Calculated properties

Task: estimate the GGA-PBEsol result for NbWGe2Si2 (Cm) (+2% biaxial strain in the (001) plane).
Answer: density of states within about 0.2 eV of the Fermi level 0.269 states/eV per atom, energy relative to the unstrained cell 13.26 meV/atom and mean in-plane stress, positive in tension 7.276 GPa

Task: estimate the GGA-PBE result for orthorhombic Cs₂CoS₂ (Ibam).
Answer: density of states within about 0.2 eV of the Fermi level 0.379 states/eV per atom, spin polarisation near the Fermi level -100 % and largest spin moment on one atom 2.324 μB

Q: What does revTPSS give for monoclinic Ru₃Cu₄Al₃ (Pm) (at 2.5 GPa)?
A: The density of states within about 0.2 eV of the Fermi level is 0.529 states/eV per atom.

Task: estimate the PBEsol+D3(BJ) result for Heusler LiAg2Sn (Fm-3m).
Answer: density of states within about 0.2 eV of the Fermi level 0.240 states/eV per atom and mean Fermi velocity 11.57 10⁵ m/s

Task: estimate the LDA result for tetragonal ZrWN₂ (P4/mmm).
Answer: density of states within about 0.2 eV of the Fermi level 0.512 states/eV per atom

Task: estimate the vdW-DF2 result for CrNbS2Se2 (P2/m) (-2.4% uniaxial strain along [010]).
Answer: density of states within about 0.2 eV of the Fermi level 0.372 states/eV per atom, spin polarisation near the Fermi level 14.51 % and largest spin moment on one atom 2.606 μB

Q: What does RPBE give for hcp lithium (P6₃/mmc) (remark: doubtful)?
A: The density of states within about 0.2 eV of the Fermi level is 0.480 states/eV per atom and the mean Fermi velocity is 7.704 10⁵ m/s.

Task: estimate the LDA result for orthorhombic Co₄HfNbSi₄ (Cmmm) (+0.8% biaxial strain in the (010) plane).
Answer: density of states within about 0.2 eV of the Fermi level 0.509 states/eV per atom, energy relative to the unstrained cell 1.998 meV/atom and mean in-plane stress, positive in tension 3.061 GPa

Task: estimate the GGA-PBEsol result for tetragonal LaYB₄C₄ (P4/m).
Answer: density of states within about 0.2 eV of the Fermi level 0.191 states/eV per atom

In the lab, unstrained Mn3SnC (cubic antiperovskite, Pm-3m) shows an ordered moment of 2.5 μB (for Mn, 6 K, neutron powder diffraction).
Task: estimate the LDA result for cubic Mn₃SnC (Pm3̄m) (+1% biaxial strain in the (001) plane).
Answer: density of states within about 0.2 eV of the Fermi level 0.858 states/eV per atom, spin polarisation near the Fermi level -34.62 % and largest spin moment on one atom 1.030 μB

Q: What does AM05 give for Ba2TiRuO6 (Fm-3m) (remark: doubtful: the cells may be in different spin or electronic states, so their differences needn't come from the stated change)?
A: The density of states within about 0.2 eV of the Fermi level is 0.649 states/eV per atom.

Task: estimate the LDA result for hexagonal ordered Ta₀.₅Nb₀.₅C (P6̄m2) (+0.8% biaxial strain in the (0001) plane).
Answer: density of states within about 0.2 eV of the Fermi level 0.421 states/eV per atom, mean Fermi velocity 6.375 10⁵ m/s, energy relative to the unstrained cell 3.076 meV/atom and mean in-plane stress, positive in tension 4.694 GPa

Task: estimate the LDA result for trigonal copper gallium sulfide (P3m1).
Answer: density of states within about 0.2 eV of the Fermi level 0.136 states/eV per atom

Task: estimate the RPBE result for KSrNb2O6 (P4/mmm).
Answer: density of states within about 0.2 eV of the Fermi level 0.181 states/eV per atom

Q: What does r2SCAN+rVV10 give for a 2D sheet of NbSSe?
A: The density of states within about 0.2 eV of the Fermi level is 0.948 states/eV per atom.

Q: What does LDA give for SrZrPd4Si4 (P4mm)?
A: The density of states within about 0.2 eV of the Fermi level is 0.534 states/eV per atom.